Calculations on V$_2$P$_2$O$_8$F$_3$ (I4mm, tetragonal) with r2SCAN+U yield a magnetic moment of 0.07 μ_B/atom.
Calculations on Ba$_2$VO$_6$P (Cmcm, orthorhombic) with r2SCAN+U yield a calculated band-gap energy of 1.58 eV.
Calculations on KMgBi (P4/nmm) with hybrid DFT (HSE06) yield a calculated minimum direct band gap of 0.98 eV. Experimentally, it has a band gap of 0.02 eV (single crystal, 5.2 K, scanning tunnelling spectroscopy).
Calculations on Au$_4$Dy$_3$Si$_4$ (Immm, orthorhombic) with DFT (r2SCAN) yield a formation energy of -0.75 eV per atom.
Calculations on YLu$_3$O$_6$ (C2/m, monoclinic) with r2SCAN+rVV10 yield a density ρ of 9.08 g/cc, an energy above the convex hull of competing phases of 41 meV per atom and a cohesive energy of the solid of 7.40 eV per atom.
With DFT (r2SCAN), we obtain for CsAuF2 (I4/mcm) a density ρ of 6.57 g/cc and a cohesive energy of the solid of 3.31 eV per atom.
With DFT (r2SCAN), we obtain for RhSr$_2$Si$_3$ (Fmmm, orthorhombic) a magnetic moment of 0.00 μ_B/atom.
Calculations on PdCuBa$_3$O$_5$ (Imma, orthorhombic) with DFT (r2SCAN) yield a magnetic moment of 0.00 μ_B/atom.
With DFT (r2SCAN), we obtain for boron phosphide (P-6m2, hexagonal) a magnetic moment of 0.00 μ_B/atom.
Calculations on Ir$_3$Mn$_3$Ge$_2$B (P-6, hexagonal) with DFT (r2SCAN) yield a max. atomic moment of 3.79 Bohr magnetons, a magnetisation μ$_{0M}$ of 0.00 T, a magnitude of the spin polarisation P at the Fermi energy of 0.0 % and an energy advantage of parallel spin alignment over the best alternative arrangement of -39 meV per magnetic atom.
With DFT (r2SCAN), we obtain for AlRbF$_3$ (Fm-3m, cubic) a cell volume per atom of 16.2 Å3/atom.
Calculations on Al$_2$Rb$_2$Se$_3$S (Cm, monoclinic) with r2SCAN+rVV10 yield a formation energy of -1.37 eV per atom.
Calculations on W$_2$LuLiO$_8$ (P2/c, monoclinic) with DD-r2SCANH with spin-orbit coupling yield a calculated band-gap energy of 5.96 eV.
With DFT (r2SCAN), we obtain for NaBi(BO3)2 (Pa-3) a density ρ of 5.07 g/cc, an energy above the convex hull of competing phases of 138 meV per atom and a cohesive energy of the solid of 5.12 eV per atom.
With hybrid DFT (HSE06), we obtain for PtPbBr$_6$ (I-4, tetragonal) a calculated band-gap energy of 2.08 eV.
Calculations on rubidium oxide (Pnma, orthorhombic) with DFT (r2SCAN) yield a cell volume per atom of 23.8 Å3/atom. In the lab, Rb2O (Fm-3m) shows a volume of 25.52 Å³/atom (diffraction).
With DFT (PBE), we obtain for MoVNbTi (F-43m, cubic) a magnetic moment of 0.00 μ_B/atom.
Calculations on Nb$_3$AgTe$_6$ (P-62m, hexagonal) (spin-restricted) with r2SCAN+rVV10 yield a formation energy of -0.41 eV per atom.
With DFT (r2SCAN), we obtain for BeAu$_4$Cs$_2$ (F-43m, cubic) a cell volume per atom of 28.1 Å3/atom.
Calculations on Nb5Ir3 (P63/mcm) with DFT (r2SCAN) yield a density ρ of 12.58 g/cc, an energy above the convex hull of competing phases of 118 meV per atom, a cohesive energy of the solid of 7.11 eV per atom and a DOS at E$_F$ of 0.93 per eV per atom.
With r2SCAN+rVV10, we obtain for Mg$_7$Fe$_4$O$_{18}$H$_{10}$ (P3m1, trigonal) (remark: the magnetic order is undecided) a magnetic moment of 0.13 μ_B/atom.
With DFT (r2SCAN), we obtain for ThHoAsSe (P4/mmm, tetragonal) (remark: 4f moments left out) a magnetic moment of 0.00 μ_B/atom.
Calculations on Au$_2$Ni$_3$Zr (R3m, rhombohedral) with DFT (r2SCAN) yield a rigidity modulus of 78 GPa and a Young modulus of 206 GPa.
Calculations on bismuth telluride (C2/m, monoclinic) with DFT (PBE) yield a formation energy of -0.17 eV per atom. In the lab, Bi2Te3 (R-3m) shows a formation enthalpy of -77.4 kJ/mol (298 K).